Calculated properties

Task: estimate the OFR2 result for hafnium silicate (HfSiO₄) (I4₁/amd, No. 141) (+3% biaxial strain in the (001) plane).
Answer: volume 11.1 Å³ per atom
When unstrained HfSiO4 (I41/amd) is measured, the volume is 10.73 Å³/atom (diffraction).

Task: estimate the PET-OMat-S+D3(BJ) (machine-learned potential) result for CdZn₃O₄ (P-4m2, No. 115).
Answer: bulk modulus K 124 GPa

Task: estimate the HSE06 result for SiGe (Pmma, No. 51) (+4.5% biaxial strain in the (010) plane).
Answer: calculated direct band gap 0.799 eV

Q: What does r2SCAN50 give for Cu₂ZnHfS₄ (I-42m, No. 121)?
A: The calculated direct band gap is 5.323 eV.

Q: What does r2SCAN+D3(BJ) give for copper metasilicate (CuSiO₃) (Pmma, No. 51) (+1.5% uniaxial strain along [010]) (remark: not the ground state)?
A: The lowest zone-centre optic mode frequency (negative when imaginary) is 43.27 cm^-1.

Q: What does GFN1-xTB (tight binding) give for B₃N₂P (Imm2, No. 44)?
A: The arithmetic mean of the Voigt and Reuss shear moduli is 230.3 GPa, the VRH-averaged elastic modulus E is 538.7 GPa, the VRH Poisson's ratio is 0.170, the theoretical Vickers hardness (Hv, empirical model) is 34.77 GPa and the vL (polycrystal) is 13.35 km/s.

Task: estimate the PBEsol result for Ti₆Nb₂CN (Fm-3m, No. 225).
Answer: volume 14.4 Å³ per atom

Q: What does r2SCAN give for zirconium titanate (ZrTiO₄) (Pmc2₁, No. 26)?
A: The crystal density is 3.030 g/cm³, the mean nearest-neighbor separation is 1.897 Å, the unit-cell edge length a is 3.865 Å, the cell length b is 9.391 Å and the c is 6.133 Å.
Measurements on ZrTiO4 (orthorhombic, Pbcn) find a density of 5.15 g/cm³ (theoretical density from unit cell).

Task: estimate the PBEsol result for T′-lanthanum cuprate (I4/mmm, No. 139) (+2% biaxial strain in the (110) plane).
Answer: volume 14.4 Å³ per atom
Measurements on unstrained La2CuO4 (Cmce) find a volume of 13.63 Å³/atom (diffraction).

Q: What does HSEsol+SOC give for InGaBi₂S₂ (Cm, No. 8) (remark: doubtful: the differences between the cells may be largely numerical noise or rounding)?
A: The calculated direct band gap is 0.427 eV.

Task: estimate the r2SCAN result for Ti₂AuNi₃Al₂ (P-4m2, No. 115).
Answer: volume 13.5 Å³ per atom

Task: estimate the SevenNet-0+D3(BJ) (machine-learned potential) result for ZnSiSb₂ (I-42d, No. 122) (+0.5% biaxial strain in the (100) plane).
Answer: energy relative to the unstrained structure 0.104 meV/atom and average in-plane normal stress (+ tensile, − compressive) 0.142 GPa

Q: What does r2SCAN+rVV10 give for IrBiS (P2₁3, No. 198)?
A: The calculated direct band gap is 1.359 eV.

Task: estimate the GFN1-xTB (tight binding) result for B₇P₂As₃Sb₂ (R3m, No. 160) (+1.2% biaxial strain in the (11-20) plane).
Answer: volume 14.0 Å³ per atom

Task: estimate the HISS result for V2CrFe (Fm-3m).
Answer: calculated Eg 0.00 eV

Q: What does PBEsol give for Pt2Cd (P-3m1)?
A: The volume is 16.0 Å³ per atom.